First-principles data

At the DFT-PBEsol level, MgPb2Se2Te (Imm2) (+0.75% biaxial strain in the (010) plane) shows an a-axis length of 4.243 Å, a b-axis lattice constant of 6.158 Å, a unit-cell parameter c of 12.90 Å, a mass density of 7.138 g/cm^3, an average distance from each atom to its closest neighbor of 2.905 Å and a shortest Pb–neighbor distance in the first coordination shell of 2.977 Å.
According to DFT-PBE, 15R-zinc sulfide has a theoretical E_g (direct) of 2.252 eV. In experiments on ZnS (sphalerite, F-43m), the band gap is 3.7 eV (0 K).
At the DFT-PBEsol level, Th2Pd (I4/mcm) (remark: without LO-TO splitting) shows a maximum zone-center phonon frequency (no LO-TO splitting) of 149 cm-1.
According to PBE+D3(BJ), monoclinic BiSbTe3 (Cm) has an a-axis length of 15.41 Å, a b-axis lattice constant of 4.278 Å, a unit-cell parameter c of 9.655 Å, a mass density of 7.467 g/cm^3, an average distance from each atom to its closest neighbor of 2.944 Å and an angle between the a and c axes of the conventional cell of 94.12 degrees.
According to DFT (LDA), trigonal InB2As3 (P-3m1) has a D(E) averaged from about 0.4 eV below to about 0.4 eV above E_F of 0.353 states/eV per atom.
At the PET-OMat-S (machine-learned potential) level, rutile titanium dioxide (P42/mnm) (+2.4% equibiaxial strain in (110)) shows an E(ε) − E(0) of 20.55 meV atom⁻¹ and an average in-plane stress (tensile positive) of 12.13 GPa.
According to SCAN, tetragonal SnTiBa2O6 (P4/mmm) (uniaxially strained by +2.4% along [001]) has a CBM effective mass of 0.39 m₀.
At the SevenNet-l3i5+D3(BJ) (machine-learned potential) level, Cs2NiO2 (I4/mmm) (-2.4% biaxial strain in the (001) plane, other dimensions held) shows an E(ε) − E(0) of 4.856 meV atom⁻¹ and an average in-plane stress (tensile positive) of -1.299 GPa.
At the BKS (force field) level, monoclinic silica (C2) shows an average volume per atom of 17.6 Å³ per atom. When SiO2 (P3221) is measured, the volume is 12.54 Å³/atom (diffraction).
At the MACE-MPA-0 (machine-learned potential) level, hexagonal lanthanum oxysulfide (P-3m1) shows an average volume per atom of 19.9 Å³ per atom. In the lab, it shows a volume of 19.70 Å³/atom (diffraction).
According to DFT-PBEsol, cubic AuAg2AsCl6 (Fm-3m) has an average volume per atom of 24.3 Å³ per atom.
According to DFT (LDA), VI2 (P-3m1) has an elastic constant C44 of 8.26 GPa, a maximum site-projected spin moment of 3.183 μB and a Poisson's ratio ν_H in the Hill approximation of 0.257.
According to revPBE, hexagonal hafnium carbide (P63mc) (-0.5% equibiaxial strain in (0001)) has an average volume per atom of 16.1 Å³ per atom.
According to HSE06@PBE, trigonal Al2YN3 (P3m1) has a theoretical bandgap energy of 3.24 eV.
According to LDA+U, tetragonal LiLaOS (P4/nmm) has a theoretical bandgap energy of 3.01 eV.
At the DFT-PBEsol level, trigonal Ni9Fe2Mn (P-3m1) shows a D(E) averaged from about 0.4 eV below to about 0.4 eV above E_F of 0.843 states/eV per atom, a spin polarisation near the Fermi level of -34.69 % and a maximum site-projected spin moment of 3.168 μB.